| formula | symmetry | case | theory | remark | result | lab value |
|---|---|---|---|---|---|---|
| Be11SrAs2P6 | I-4m2, no. 119 | - | r2SCAN+rVV10 | - | shear modulus 65 GPa; Young's modulus 157 GPa | - |
| SnRbCsSiTe4 | P21/c, no. 14 | - | r2SCAN+rVV10 | - | formation energy -0.7 eV/atom | - |
| RuB2 | R-3m, no. 166 | spin-orbit: if heavy | linear response in r2SCAN | - | electron-phonon coupling λ 1.02 | RuB2 (Pmmn): electron–phonon coupling constant = 0.45 (polycrystal, by McMillan's formula, McMillan formula) |
| LaGeTaO6 | P312, no. 149 | - | HSE06 | - | calculated band gap 5.1 eV | - |
| Ta2V3Si | P63/mmc | - | r2SCAN | - | magnetic moment 0.0 μB/atom | - |
| Zr2Y2O7 pyrochlore | - | - | an optimally tuned hybrid with spin-orbit coupling | - | calculated band gap 5.1 eV | - |
| InAu3O6 | R-3m, no. 166 | temperature: 900, bands: hse06, carriers: electrons, doping: 19 | r2SCAN's bands fitted to HSE06's (with spin-orbit coupling) | - | band gap of the bands used, in HSE06 with spin-orbit coupling 3.14 eV | - |
| TaNi3Li3O7 | R3, no. 146 | temperature: 300 | r2SCAN+U | without scattering by spins | lattice thermal conductivity in its best direction at 300 K by the Boltzmann equation in r2SCAN+U 5.29 W/(m K); mean lattice thermal conductivity with one isotope of each element at 300 K by the Boltzmann equation in r2SCAN+U 5.17 W/(m K); lattice thermal conductivity along a at 300 K by the Boltzmann equation in r2SCAN+U 5.29 W/(m K); lattice thermal conductivity along b at 300 K by the Boltzmann equation in r2SCAN+U 5.29 W/(m K); lattice thermal conductivity along c at 300 K by the Boltzmann equation in r2SCAN+U 4.83 W/(m K) | - |